{"compound": "Sr2ZnN2", "space_group": "I4/mmm", "system": "+2% biaxial strain in the (100) plane", "method": "DFT-PBEsol", "average volume per atom [Å^3/atom]": 19.2, "lab value": "unstrained Sr2ZnN2 (I4/mmm): volume 19.24 Å³/atom (diffraction)"}